Simulation summary

According to PBEsol, Ge3Ir2Ni2Si [Pm, monoclinic] (+3% biaxial strain in (010), no Poisson relaxation) has a density of electronic states g(E) within roughly 0.2 eV on either side of the Fermi level of 0.330 states/eV per atom, a ΔE vs. the undeformed cell of 29.58 meV per atom and a mean in-plane stress (negative in compression) of 10.46 GPa.
At the GLLB-SC level, Ca2S4Si [P21/m, monoclinic] shows an effective mass of electrons of 0.69 mₑ.
At the PBEsol level, BPt4U [P6/mmm, hexagonal] (biaxially strained by +0.5% in the (11-20) plane) shows a unit cell dimension a of 5.365 angstrom, a unit-cell parameter c of 7.695 angstrom, a density of 17.91 g/cm3, a mean nearest-neighbor separation of 2.436 angstrom, a shortest Pt–neighbor distance in the first coordination shell of 2.194 angstrom and a longest Pt–X distance (X = first-shell neighbor) of 3.109 angstrom.
At the BEEF-vdW level, C10H6O6 [C2/c, monoclinic] (at 1.5 GPa) shows a theoretical band-gap energy of 2.41 eV.
At the HSE06 level, Zn3NbAu4 [P4/mmm] shows a B0 of 137 GPa.
According to PBEsol, ScPb2TaO6 [P4/mmm] has an atomic volume of 13.3 Å^3/atom.
At the HSE06 level, PtSe3TeZr [Pm, monoclinic] (uniaxially strained by +1.5% along [001]) (remark: doubtful) shows a theoretical band-gap energy of 0.29 eV.
According to PBEsol, RbSbTe2 [R3m, rhombohedral] has a mh* (harmonic average over directions) of 0.985 mₑ, a G_VRH of 14.94 GPa, a modulus of elasticity (Hill average) of 38.10 GPa, a C11 of 46.32 GPa and a C12 of 18.28 GPa.
At the rev-vdW-DF2 level, Ge4SiC5 [R3m] (at 2 GPa) shows an atomic volume of 12.4 Å^3/atom.
At the PBEsol level, C5CrSi3W [P3m1, trigonal] shows a density of electronic states g(E) within roughly 0.2 eV on either side of the Fermi level of 0.365 states/eV per atom, a spin polarisation near the Fermi level of 5.56 % and a maximum local spin moment of 1.631 μB.
At the LDA level, NbSnPtS6 [P3m1] (remark: doubtful: it includes the strain energy of another functional's geometry) shows a ΔEf of -0.71 eV/atom.
At the rVV10 level, C13H10N4O5 [C2, monoclinic] (remark: doubtful) shows an effective mass of electrons of 3.79 mₑ.
At the PBEsol level, KFeTa2O6 [Fm-3m] (remark: not the ground state) shows a wavenumber of the lowest-lying optical phonon at the Brillouin zone centre (negative if imaginary) of -171.0 cm^-1.
At the HSE06 level, AuBr3ClGa [P1, triclinic] shows a theoretical band-gap energy of 3.64 eV.
At the PBEsol level, Hg4SeTe4Zn [I-4m2, tetragonal] (biaxially strained by +2% in the (001) plane) shows a ΔE vs. the undeformed cell of 3.285 meV per atom and a mean in-plane stress (negative in compression) of 0.813 GPa.
Experiment gives Fe6Ge6Hf (P6/mmm) an ordered moment of 1.9 μB (for Fe, powder neutron diffraction at low temperature). At the WC level, Fe6Ge6Hf [P6/mmm, hexagonal] shows a density of electronic states g(E) within roughly 0.4 eV on either side of the Fermi level of 0.975 states/eV per atom, a spin polarisation near the Fermi level of -40.75 % and a maximum local spin moment of 1.345 μB.